Computed values

rhombohedral Nb2CN [#166] by optB86b-vdW => N(E) within ~0.4 eV of EF 0.321 states/eV per atom
Sc2InGaS6 [Cm], -2% biaxial strain in the (001) plane by DFT (PBEsol) => me* 0.54 m_0
cubic BiFePb2O6 [#225] by LDA+U (remark: not the ground state; doubtful) => N(E) within ~0.2 eV of EF 0.193 states/eV per atom, spin polarisation of the electronic states near the Fermi level 25.57 %
trigonal Sn3Se4Te2 [#164], +2% biaxial strain in the (0001) plane by DFT (r2SCAN) => computed energy gap 0.0 eV
Na2ClBr [R-3m], +1% biaxial strain in the (10-10) plane by DFT (PBE) => volume 25 Å³/atom
trigonal MoTa4N4Cl4 [#156] by DFT (PBE) => N(E) within ~0.4 eV of EF 0.463 states/eV per atom
monoclinic PdPtGeSi [#6], +3% biaxial strain in the (010) plane by vdW-DF-cx => N(E) within ~0.2 eV of EF 0.266 states/eV per atom
tetragonal ordered Sc0.5Al0.5N [#123], on the lattice of ScGaN2 by DFT (PBE) => lowest zone-centre optic mode frequency (negative when imaginary) -117.4 cm-1
monoclinic TaScAs2I2 [#6], at 1 GPa by PBE+D3(BJ) => computed smallest valence-to-conduction band gap at the same k-point 0.797 eV
orthorhombic ordered Hf0.5Zr0.5N [#43] by MACE-MPA-0 (machine-learned potential) => volume 12 Å³/atom
VNiCu [Imm2], -1.5% uniaxial strain along [001] by DFT (PBEsol) => longest center-to-vertex distance in the Ni coordination polyhedron 2.539 Å, ⟨ε⊥⟩ 0.414 %
tetragonal Sn3Mg5Na2 [#139], +1.5% biaxial strain in the (001) plane by DFT (PBEsol) => strain perpendicular to the (001) plane -1.932 %
hexagonal Rh3W [#194], +1% biaxial strain in the (0001) plane by DFT (PBE) => volume 15 Å³/atom; vs lab value: unstrained Rh3W (P63/mmc): volume 14.00 Å³/atom (diffraction)
KScPb2O6 [Amm2] by DFT (PBE) => formation energy from the elements -1.4 eV per atom
trigonal PbSi5C3Ge3 [#156] by DFT (PBE) => volume 17 Å³/atom
monoclinic Ni3PdGe2Si2 [#6] by TPSS => computed energy gap 0.0 eV
SiSn [P63mc] by DFT-LDA => calculated density 4.620 g/cm3, average nearest-neighbor distance 2.574 Å, cell parameter a 4.196 Å, cell length c 6.920 Å, closest interatomic contact involving tin 2.574 Å
hexagonal HfGaN2F [#187] by DFT (PBE) => hole effective mass mh* harmonically averaged over directions 0.262 m_0
trigonal ordered TiS1.4Se0.6 [#156] by PBE+D3(BJ) => formation energy from the elements -1.3 eV per atom
rhombohedral elemental antimony [#166], -3% biaxial strain in the (10-10) plane by vdW-DF-C09 => computed energy gap 0.0 eV; vs lab value: unstrained Sb (amorphous): band gap 0.1 eV
hexagonal MnBi4O8 [#186] by PBE+U => volume 17 Å³/atom
tetragonal AlRu2Nb [#123], +1.2% uniaxial strain along [100] by DFT (PBE) => cell length c 6.082 Å, calculated density 8.992 g/cm3, average nearest-neighbor distance 2.674 Å, smallest first-neighbour distance of niobium 2.703 Å, longest center-to-vertex distance in the Nb coordination polyhedron 2.703 Å, ⟨ε⊥⟩ -0.327 %
orthorhombic monostrontium ruthenate [#63] by rSCAN => N(E) within ~0.2 eV of EF 0.557 states/eV per atom
tetragonal Cu4PtRuCo2 [#99] by DFT (PBE) => formation energy from the elements 0.1 eV per atom